First-principles data

Crystal & Space group & Case & Functional & Remark & WF [eV] & experiment \\
\hline
Sr$_{2}$Pd intermetallic & Pnma & (001) face, 4.8 Å film & DFT (PBEsol) & - & 2.29 & - \\
TiPdNiSn intermetallic & F$\bar{4}$3m & (110) face, 11.0 Å film & r2SCAN+rVV10 & - & 4.53 & - \\
SrZn$_{2}$Sn$_{2}$ intermetallic & P2$_{1}$/m & (100) face, 9.4 Å film & DFT (PBEsol) & doubtful & 3.75 & - \\
PdPtGe (palladium platinum germanide) & P3m1 & (11$\bar{2}$0) face, 4.1 Å film & HSE06 hybrid DFT & - & 4.88 & - \\
SrIr2As2 & I4/mmm & (100) surface, 4.0 Å film & r2SCAN meta-GGA & - & 4.59 & - \\
GaBiTe$_{2}$ (gallium bismuth telluride) & R$\bar{3}$m & (10$\bar{1}$0) face, 3.8 Å film & TASK & - & 4.50 & - \\
Pt2PdB & Cmcm & (100) surface, 6.7 Å film & r2SCAN+SOC & - & 5.17 & - \\
SrCaPdGa & Amm2 & (110) surface, 10.7 Å film & HSEsol & - & 3.07 & - \\
PtAuGa$_{2}$ intermetallic & Pmc2$_{1}$ & (010) face, 12.7 Å film & HSE06 hybrid DFT & - & 4.53 & - \\
C & P6/mmm & sheet, 1 layer & r2SCAN+rVV10 & doubtful & 4.28 & C (graphene, P63/mmc): work function 4.6 eV (monolayer) \\
Cs$_{2}$TcF$_{6}$ (cesium technetium fluoride) & P$\bar{3}$m1 & (11$\bar{2}$0) face, 6.2 Å film & DFT (PBEsol) & - & 3.64 & - \\
LaGa3 & C2/m & (100) surface, 10.9 Å film & PBEsol+D3(BJ) & - & 3.78 & - \\
Mn$_{6}$Co$_{5}$Pt intermetallic & Immm & (001) face, 12.1 Å film & r2SCAN meta-GGA & - & 4.31 & - \\
Ti$_{2}$SiAsTe$_{2}$ & - & neutral $\mathrm{V_{Te}}$ in a sheet, 24-atom cell & DFT (PBEsol) & doubtful & 4.56 & - \\
NbAu$_{4}$ intermetallic & I4/mmm & (101) face, 11.4 Å film & r2SCAN meta-GGA & - & 4.79 & - \\
Y3FeAl3Sn2 & P-62m & (10-10) surface, 12.4 Å film & HSE06 hybrid DFT & - & 3.23 & - \\